## β-zinc molybdenum oxide
HSE results
volume: 11.0 Å³ per atom
observed: ZnMoO4 (P-1): volume = 14.27 Å³/atom (diffraction)

## Au2Ag7 [C2/m, No. 12]
HSE results
volume: 17.6 Å³ per atom